DFT results

compound	space group	case	theory	remark	result	experiment
an intermediate of the gas-phase silylation Rh(CH2CHCH2)(CO)2 + SiH4 → Rh(SiH3)(CO)2 + CH3CHCH2	-	singlet, whose only reacting bonds are the old Rh-C and the new Rh-Si	ωB97X-D3(BJ)	-	ΔS(298 K, 1 bar) relative to separated reactants -141.6 J/(mol K); internuclear distance R(Rh–H) of the additional bond between the two reactant fragments 1.58 Å; Mayer bond order (MBO) of the additional Rh–H bond linking the reactants 0.77; net Hirshfeld charge on the first reactant moiety 0.22 e	-
MnP-type iridium monosilicide	Pnma, orthorhombic	-	PBEsol	the lattice has imaginary phonons at 295 K in one or more functionals	cell length a 5.5329 Å; lattice parameter b 3.2251 Å; lattice parameter c 6.2723 Å	a = 5.546 Å (powder, on the paper's own axes)
aluminum adatom on palladium (111)	-	-	transition-state theory on PBEsol	the same calculation in r2SCAN+rVV10 missed its lab check on barriers	single-path hopping rate in the most favourable direction at 25 °C 4.7e+09 s⁻¹; single-path hopping rate in the most favourable direction at 100 °C 1.8e+10 s⁻¹; single-path hopping rate in the most favourable direction at 250 °C 8.8e+10 s⁻¹; single-path hopping rate in the most favourable direction at 400 °C 2.1e+11 s⁻¹	-
elementary step cyclo-CH(SiH₃)CHCHCHCH* → (Cp)* + SiH₃* on the Si termination of PtSi(011) (cell axes b < a < c)	-	-	r²SCAN+rVV10//rev-vdW-DF2	not checked against measurements	reaction energy at infinite separation of the adsorbed species -0.16 eV	-